DFT results

* Sc$_2$Pt$_3$Al (R$\bar{3}$m): PBEsol heat of formation -1.15 eV/atom
* BN (Fmm2), +1% biaxial strain in the (010) plane: HSE06 calculated lowest direct band-gap energy E$_{dir}$ 5.812 eV; vs observed: BN (hexagonal (layered), P63/mmc): smallest direct gap 6.42 eV (film, 300 K, photocurrent excitation spectroscopy)
* Rb$_2$CaCl$_2$Br$_2$ (I4/mmm): SCAN+rVV10 volume per atom 34.4 Å3/atom
* AgCN (P6mm): r2SCAN+D3(BJ) (remark: doubtful) cell parameter along the c axis 5.184 angstrom, average of the 2 shortest interatomic distances from the Ag site 2.013 angstrom
* MoWIrNi (Fmmm): HSE06 bulk modulus B 317 GPa
* ordered Sn$_{0.25}$Ge$_{1.75}$Pb (P3m1): PET-MAD-S 1.6 (machine-learned potential) Voigt–Reuss–Hill shear modulus 21.22 GPa, Young's modulus E in the Hill approximation 55.38 GPa, elastic modulus C$_{11}$ 75.34 GPa, elastic modulus C$_{12}$ 33.23 GPa, elastic modulus C$_{13}$ 30.01 GPa, elastic modulus C$_{33}$ 89.69 GPa
* Hf$_4$InGaO$_2$ (P$\bar{6}$m2): LDA volume per atom 15.2 Å3/atom
* Sn3S2Se (Immm), on the lattice of Pb3S2Se: r2SCAN (remark: without LO-TO splitting) highest phonon wavenumber at q = 0 (without LO–TO splitting) 168 cm-1
* CdMgSn (P4/nmm): r2SCAN+rVV10 heat of formation -0.07 eV/atom
* MgCu$_2$GeTe$_4$ (I$\bar{4}$2m), P = 4 GPa: r2SCAN calculated lowest direct band-gap energy E$_{dir}$ 0.573 eV
* Si3GeO8 (P1): vdW-DF3-opt1 (remark: doubtful: it includes the strain energy of another functional's geometry) SiO$_2$–GeO$_2$ mixing energy (I$\bar{4}$ endmembers as reference) 8.951 meV atom⁻¹
* Li2Be2PAs (P-6m2): N12 lowest q = 0 optical phonon frequency ν$_{opt}$ (minus sign if imaginary) 15.48 cm-1, mean clamped-ion dielectric constant 12.23, directionally averaged long-wavelength refractive index 3.497
* Cd$_2$SnGeAs$_4$ (I$\bar{4}$2m): BEEF-vdW volume per atom 28.6 Å3/atom
* RbGaO$_2$ (I$\bar{4}$2d): MACE-MPA-0 (machine-learned potential) (remark: without LO-TO splitting) highest phonon wavenumber at q = 0 (without LO–TO splitting) 727 cm-1
* Ag5Au (Pmmm): r2SCAN volume per atom 17.3 Å3/atom
* CsKZrF6 (P312), -4.5% biaxial strain in the (10-10) plane: r2SCAN lowest q = 0 optical phonon frequency ν$_{opt}$ (minus sign if imaginary) -27.06 cm-1, mean clamped-ion dielectric constant 1.923, directionally averaged long-wavelength refractive index 1.387
* Cs$_2$LiRhF$_6$ (P$\bar{3}$m1): PBEsol Voigt–Reuss–Hill shear modulus 9.24 GPa, Young's modulus E in the Hill approximation 24.71 GPa, elastic modulus C$_{11}$ 44.11 GPa, elastic modulus C$_{12}$ 19.04 GPa, elastic modulus C$_{13}$ 9.78 GPa
* VCo$_3$ (Pm$\bar{3}$m): LDA DOS near E$_F$ (about ±0.4 eV) 1.030 states/eV per atom
* Al$_2$InB$_2$As$_5$ (Cm): PBEsol+D3(BJ) (remark: doubtful: the gap is so narrow that the bands may be inverted) orientationally averaged effective hole mass (harmonic average) 0.294 m0
* OsPd$_5$ (Cmmm): LDA DOS near E$_F$ (about ±0.2 eV) 1.257 states/eV per atom
* wurtzite ZnO (P63mc), +1.5% shear strain between [1-100] and [11-20]: Tersoff (force field) (remark: without LO-TO splitting) highest phonon wavenumber at q = 0 (without LO–TO splitting) 678 cm-1; vs observed: ZnO (P63mc): highest zone-centre phonon 552 cm⁻¹ (the silent B1 mode, at 10 K, by inelastic neutron scattering, on a single crystal)
* BeCdPb$_2$Bi$_4$ (I$\bar{4}$): HSE06 heat of formation 0.17 eV/atom
* B$_2$CSe (I$\bar{4}$2d): MN12-L m$_e$* 0.32 m0
* rhombohedral Se (R$\bar{3}$), P = 8 GPa: rVV10 (remark: without LO-TO splitting) highest phonon wavenumber at q = 0 (without LO–TO splitting) 195 cm-1; vs observed: Se (trigonal selenium, P3121) at ambient pressure: highest zone-centre phonon 237 cm⁻¹ (single crystal, A1, Raman)